Computed values

Zn$_{4}$CsGeAs$_{2}$ in P4/mmm was studied in r2SCAN, where its cell volume per atom equals 22.8 Å^3/atom.

Within r2SCAN, Ti$_{4}$B$_{4}$CN in R$\bar{3}$m is found to have a cell volume per atom of 9.1 Å^3/atom.

Mn2Pd4InSn in R-3m was studied in r2SCAN, where its cell volume per atom equals 16.3 Å^3/atom.

MoP2 in C2/m was studied in r2SCAN+rVV10, where its cell volume per atom equals 14.6 Å^3/atom.

CaNiBeN in P4/nmm was studied in PBE, where its cell volume per atom equals 13.1 Å^3/atom.

tetragonal SmNi2Sb2 in P4/nmm, #129 was studied in r2SCAN, where its cell volume per atom equals 19.5 Å^3/atom.

Within HSE06, rhombohedral K4TiOS3 in R3m, #160 is found to have a cell volume per atom of 30.7 Å^3/atom.

Within r2SCAN, PtSi$_{2}$As$_{2}$ in Pmmn is found to have a cell volume per atom of 21.2 Å^3/atom.

Within r2SCAN, GaAgPt$_{2}$ in I4/mcm is found to have a cell volume per atom of 15.5 Å^3/atom.

Ti3P in I-4 was studied in r2SCAN, where its cell volume per atom equals 15.3 Å^3/atom.

When ZrHg (P4/mmm) is measured, the volume is 20.65 Å³/atom (diffraction). Within LDA, L10 ZrHg in P4/mmm is found to have a cell volume per atom of 19.9 Å^3/atom.

CoNi2BeSi2 in P-3m1 was studied in r2SCAN, where its cell volume per atom equals 10.1 Å^3/atom.

Within r2SCAN, Ag$_{2}$NaHS$_{2}$ in P3m1 is found to have a cell volume per atom of 18.4 Å^3/atom.

Within r2SCAN, TcNbZr in I4mm is found to have a cell volume per atom of 17.9 Å^3/atom.

Within r2SCAN, BiAgCa in Pnnm is found to have a cell volume per atom of 27.0 Å^3/atom.

CrPdO$_{2}$ delafossite was studied in r2SCAN, where its cell volume per atom equals 11.2 Å^3/atom.

Ti$_{2}$AcNaO$_{6}$ in Amm2 was studied in rev-vdW-DF2, where its cell volume per atom equals 12.0 Å^3/atom.

Li$_{3}$Ge$_{2}$Cl$_{7}$ in P1 was studied in r2SCAN+rVV10, where its cell volume per atom equals 21.0 Å^3/atom.

Within r2SCAN+D4, BiI$_{2}$Br in C2/m is found to have a cell volume per atom of 41.8 Å^3/atom.

Measurements on CuSbS2 (Pnma) find a volume of 20.70 Å³/atom (diffraction). Within r2SCAN, chalcostibite CuSbS$_{2}$ is found to have a cell volume per atom of 21.0 Å^3/atom.

Within r2SCAN+rVV10, NaAlTe2 in I-4m2 is found to have a cell volume per atom of 30.1 Å^3/atom.

Within r2SCAN+rVV10, Cs2NiI6 in I4/mmm is found to have a cell volume per atom of 39.5 Å^3/atom.

Within r2SCAN, Re$_{3}$Sr$_{2}$O$_{12}$I in P$\bar{1}$ (treated as non-magnetic) is found to have a cell volume per atom of 20.1 Å^3/atom.

Within r2SCAN, LiCa2IO6 in R-3 is found to have a cell volume per atom of 11.6 Å^3/atom.